First-principles data

r2SCAN predicts that AcB2C in R-3m has a shear modulus G of 93 GPa and a Young's modulus E of 225 GPa.

r2SCAN predicts that Ge3SbTe2 in P3m1 has a volume per atom of 27.5 A^3/atom.

As measured, SrBPO5 (P3121) has a volume of 11.54 Å³/atom (diffraction). r2SCAN predicts that SrBPO5 in P3121 has a volume per atom of 11.6 A^3/atom.

r2SCAN+rVV10 gives the Ra2As (01-12) surface in P-3m1 a work function Φ of 2.24 eV.

r2SCAN gives ScZn2SbO6 in R3 a volume per atom of 11.1 A^3/atom.

r2SCAN+U ΔSCF, scaled to measurement predicts that Ca10CO27P6 in P1 has a predicted lowest Ce³⁺ 4f → 5d excitation energy of 3.70 eV.

r2SCAN0 predicts that TaZr3Ca23RbO32 in Amm2 has a calculated band gap of 6.41 eV.

r2SCAN+rVV10 predicts that NbCrInO7 in Pca21 has a magnetic moment of 0.00 Bohr magnetons per atom.